Sb2Se3 in #62
functional: PBE+D3(BJ)
V/N: 26 Å3/atom
observed: volume = 26.92 Å³/atom (diffraction)

Ge2SeTe in Cm
functional: GGA-PBEsol
V/N: 24 Å3/atom

GaAlAs2 in #115
functional: PET-OMAD-S+D3(BJ) (machine-learned potential)
V/N: 22 Å3/atom

SrLaScO4 in #107
functional: GGA-PBE
V/N: 15 Å3/atom

CoFeN2 in #115
functional: GGA-PBE
V/N: 10 Å3/atom

KAlO2 in #227
functional: PET-MAD-S 1.6 (machine-learned potential)
V/N: 16 Å3/atom
observed: KAlO2 (Pbca): volume = 14.35 Å³/atom (300 K, diffraction)

ZnAl2O4 spinel in Fd-3m
functional: WC
V/N: 10 Å3/atom
observed: volume = 9.46 Å³/atom (diffraction)

Fe4PtNi3 in #65, +2% strain applied along the [010] axis
functional: EAM (force field)
V/N: 11 Å3/atom

EuBi3 in P4/mmm
functional: GGA-PBEsol
V/N: 30 Å3/atom

LiBiCl4 in #12
functional: PBE+D3(BJ)
V/N: 26 Å3/atom

Cd4ZnSe5 in #119, +0.8% strain applied along the [001] axis
functional: Stillinger-Weber (force field)
V/N: 27 Å3/atom

AgBiCr2O8 in #82
functional: PET-MAD-S 1.6 (machine-learned potential)
V/N: 12 Å3/atom
observed: volume = 12.94 Å³/atom (diffraction)